crystal, space group, method, result, experiment
NaMnS2, #122, hybrid DFT (HSE06), "calculated smallest direct band-gap energy E_g,dir 1.30 eV", -
Y2In, P63/mmc, DFT (r2SCAN), mean atomic volume 28.4 Å³/atom, volume = 28.26 Å³/atom (diffraction)
LiMnRuBr6, #149, r2SCAN+U+rVV10, net magnetic moment μ 0.44 μB per atom, -
ordered Ba1.5Ca0.5Bi, #123, DFT (r2SCAN), enthalpy of formation -1.01 eV atom⁻¹, -